- Ni2In-type MnPtGa: PBEsol (remark: in its own antiferromagnetic order) net moment 0.00 μB/atom; vs experiment: saturation moment per atom 1.05 μB (Ni2In type, powder, magnetometry)
- Pt (Fm-3m): r²SCAN+D3 net moment 0.00 μB/atom
- Fe2Mo3O8 (P63mc): r²SCAN+D3 (remark: D3 may have made this false; in its own antiferromagnetic order) net moment 0.00 μB/atom
- P12 Pr1 Ru4 (Im-3, No. 204): OFR2 (remark: 4f moments left out) net moment 0.00 μB/atom
- CePO4 (P21/c): PBE net moment 0.17 μB/atom
- L12 ScRh3: vdW-DF2 net moment 0.00 μB/atom
- dicalcium cuprate (Ca2CuO3) (Immm, No. 71): optB86b-vdW (remark: in its own antiferromagnetic order) net moment 0.00 μB/atom
- yttrium iron garnet (Y3Fe5O12): r²SCAN+rVV10 net moment 0.25 μB/atom; vs experiment: saturation moment per atom 0.251 μB (garnet)